Sc2GeS4 (space group R-3m) by HSE06+D3(BJ) -> mean atomic volume 21.5 Å3/atom
NaLiAu₂F₈ (space group C2/m), +3.6% biaxial strain in the (001) plane by DFT-PBEsol -> mean atomic volume 15.1 Å3/atom
Cs2CoS2F (space group P-3m1), +1.5% uniaxial strain along [0001] by DFT-r2SCAN -> mean atomic volume 22.3 Å3/atom
Pb₃CdSe₂Te₂ (space group R3m) by DFT-r2SCAN -> mean atomic volume 39.2 Å3/atom
BaMgAg (space group P6̄m2) by DFT-PBEsol -> mean atomic volume 31.3 Å3/atom
silver arsenate (space group P4̄3n) by DFT-r2SCAN -> mean atomic volume 14.5 Å3/atom; vs measured: volume 14.31 Å³/atom (diffraction)
GeBi₂Se₄ (space group R3m) by rVV10 -> mean atomic volume 29.1 Å3/atom
SrPbSe₂ (space group P4/mmm) by r2SCAN-L -> mean atomic volume 30.2 Å3/atom
Ca₄H₆BrCl (space group C2/m), -0.75% biaxial strain in the (010) plane by DFT-r2SCAN -> mean atomic volume 14.4 Å3/atom
Nb₈TeS₃ (space group I4mm) by r2SCAN+D3(BJ) -> mean atomic volume 18.6 Å3/atom
Cs₂Be₂PAs (space group P6̄m2) by PET-OMat-S (machine-learned potential) -> mean atomic volume 25.7 Å3/atom
Mg₃ZnSi₂ (space group Pn3̄m) by PET-OMat-S (machine-learned potential) -> mean atomic volume 20.4 Å3/atom
Ge₄SSeTe₂ (space group R3m), -0.5% biaxial strain in the (0001) plane by DFT-r2SCAN -> mean atomic volume 25.0 Å3/atom
TaMo₅ (space group Cmmm) by PET-OMAD-S (machine-learned potential) -> mean atomic volume 15.7 Å3/atom
Ga₄AlAs₅ (space group R3m) by DFT-r2SCAN -> mean atomic volume 22.8 Å3/atom
InAl4N2P3 (space group R3m) by DFT-HSE06 -> mean atomic volume 17.2 Å3/atom